K$_{6}$PdGe$_{2}$ (No. 166); r2SCAN meta-GGA; average volume per atom 35.5 A^3/atom
LaOF (No. 216); HSE06 hybrid DFT; average volume per atom 15.7 A^3/atom [measured: LaOF (R-3m): volume 15.96 Å³/atom (diffraction)]
GdMg2Au (Cmcm); r2SCAN meta-GGA; average volume per atom 23.1 A^3/atom
Bi$_{2}$AsS$_{2}$ (No. 12); r²SCAN+rVV10; average volume per atom 25.7 A^3/atom
SrGaN (No. 129); r2SCAN meta-GGA; average volume per atom 18.7 A^3/atom
TaV$_{2}$C (No. 63); r²SCAN+rVV10; average volume per atom 11.7 A^3/atom
Ga24OsB7N32 (P1); r2SCAN meta-GGA; average volume per atom 10.3 A^3/atom
VS2Cl2 (P-1); r²SCAN+D4; average volume per atom 21.2 A^3/atom